Computed values

Compound	Space group	Case	Theory	Remark	Result	measured
moissanite-6H (carborundum)	-	-	PBEsol	without LO-TO splitting	ω_max(Γ) 936 cm^-1	SiC (3-layer polytype, F-43m): highest zone-centre phonon = 795 cm⁻¹ (Raman)
copper	Fm-3m, cubic	-	GFN1-xTB (tight binding)	-	average volume per atom 14.0 A^3/atom	volume = 11.81 Å³/atom (diffraction)
SrAu2Si2	I4/mmm	-	LDA	-	average volume per atom 18.9 A^3/atom	volume = 19.36 Å³/atom (diffraction)
RuNbSi	F-43m, cubic	-	PBEsol	-	single-crystal elastic constant C44 66.81 GPa; Drude ħω_p (rms average over x, y and z) 4.876 eV; bulk resistivity × MFP, directional mean 7.565 10⁻¹⁶ Ω m²; ν_VRH 0.373; vL (polycrystal) 6.077 km s⁻¹; polycrystalline transverse sound velocity 2.735 km s⁻¹	-
Nb	Im-3m	at 2 GPa	PET-OMAD-S (machine-learned potential)	-	bulk elastic modulus 154 GPa	Nb (Im-3m) at ambient pressure: bulk modulus = 170 GPa
wurtzite CdS	P63mc	-	PBE+D3	-	conduction-band effective mass 0.13 m0	electron mass = 0.21 m_e (wurtzite, 300 K)
WSi	P-6m2	-	PBEsol	-	phonon-limited in-plane resistivity ρab at 300 K 18.84 μΩ cm; phonon-limited resistivity along the c axis at 300 K 9.340 μΩ cm; electron-phonon coupling constant λ 0.208; conduction-electron mean free path at 300 K 13.77 nm	-
cubic trivanadium silicide	-	-	LAK	-	density of electronic states g(E) within roughly 0.2 eV on either side of the Fermi level 1.333 states/eV per atom	-
Ga3Ta	I4/mmm, tetragonal	-	SevenNet-l3i5 (machine-learned potential)	-	average volume per atom 16.1 A^3/atom	volume = 16.05 Å³/atom (diffraction)
LiCoTe2	R-3m	-	PBEsol	-	mass density 6.473 g cm⁻³; average nearest-neighbor distance ⟨dNN⟩ 2.654 Å; lattice parameter along the a axis 3.781 Å; lattice constant c 19.95 Å; average distance from the Te site to its 6 nearest neighbors 2.758 Å	-
nickeline (nickel monoarsenide)	P6_3/mmc, hexagonal	-1% biaxial strain in the (0001) plane	r²SCAN	-	average volume per atom 13.9 A^3/atom	unstrained NiAs (P63/mmc): volume = 14.07 Å³/atom (diffraction)
AlInP2	P-4m2, tetragonal	-	PBEsol	-	calculated energy gap 1.50 eV	Al0.5In0.5P (alloy, F-43m): smallest direct gap = 2.61 eV (film, 6e+17 carriers per cm³, p-type cladding layer in laser structure, photoreflectance)
Al2GaNAs2	I-4m2, tetragonal	-	PET-OMAD-S (machine-learned potential)	-	GH 45.63 GPa; Hill-averaged Young's modulus 117.3 GPa; single-crystal elastic constant C11 174.1 GPa; single-crystal elastic constant C12 46.81 GPa; single-crystal elastic constant C13 73.83 GPa; single-crystal elastic constant C33 99.97 GPa	-
AlAgRuTi	I-4m2, tetragonal	-	PET-OMat-S (machine-learned potential)	-	formation energy from the elements -0.28 eV/atom	-
zinc-blende ZnS	-	-2.4% uniaxial strain along [111], other dimensions held	PBEsol	-	ΔE vs. the undeformed cell 5.704 meV/atom; uniaxial normal stress (compression negative) -3.579 GPa	-
Tl2MgY3	P-3m1, trigonal	-	PBEsol	-	vL (polycrystal) 3.651 km s⁻¹; polycrystalline transverse sound velocity 1.985 km s⁻¹; elastic Debye temperature θD 222.9 K	-
Zn2SeTe	P-4m2, tetragonal	-3.6% biaxial strain in the (001) plane	r2SCAN+D4	-	average volume per atom 24.5 A^3/atom	-
elemental sodium	C2/m, monoclinic	-	PBEsol	doubtful	average volume per atom 35.5 A^3/atom	Na (Im-3m): volume = 37.71 Å³/atom (5 K, diffraction)
C15 W2Zr	-	-	r²SCAN	-	electrical resistivity at 300 K 11.5 μΩ cm	-
lead metaantimonate	P-31m, trigonal	at 6 GPa	LDA	-	average volume per atom 13.3 A^3/atom	PbSb2O6 (P-31m) at ambient pressure: volume = 14.54 Å³/atom (diffraction)
tantalum diantimonide	C2/m, monoclinic	-	PET-OMAD-S (machine-learned potential)	-	average volume per atom 22.1 A^3/atom	-
TaZr2B6	R-3m, rhombohedral	-	PBEsol	-	bulk elastic modulus 273 GPa	-
Mg2YB6	R-3m, rhombohedral	-	PET-OMAD-S (machine-learned potential)	-	polycrystalline transverse sound velocity 5.924 km s⁻¹; elastic Debye temperature θD 889.9 K	-
beta1-AlCu3	Fm-3m, cubic	+1.6% biaxial strain in the (001) plane	PBE	-	density of electronic states g(E) within roughly 0.2 eV on either side of the Fermi level 0.262 states/eV per atom; ⟨vF⟩ 11.90 10⁵ m/s	-